DFT results

1. trigonal Zn2Cd4S3Se3 in P3m1: GGA-PBEsol a-axis lattice constant 4.091 Å, cell parameter along the c axis 20.31 Å
2. tetragonal Sc2Ga5InN8 in P-42m: GGA-PBEsol a-axis lattice constant 4.627 Å, cell parameter along the c axis 9.364 Å
3. monoclinic Mo4S5Se3 in Pm, Cl dopant on a S site (site 5 of 5), doped with 10% chlorine: PBE+D3(BJ) a-axis lattice constant 5.521 Å, cell parameter along the b axis 3.192 Å, cell parameter along the c axis 12.34 Å, ⟨dNN⟩ (dopant site, 3-fold coordination) 2.495 Å, per-atom volume change ΔV/V0 -0.276 %
4. L12 LaSn3 in Pm-3m: GGA-PBE a-axis lattice constant 4.815 Å, mass per unit volume 7.366 g/cc, average nearest-neighbour interatomic distance 3.404 Å, smallest interatomic separation 3.404 Å [experiment: a = 4.769 Å]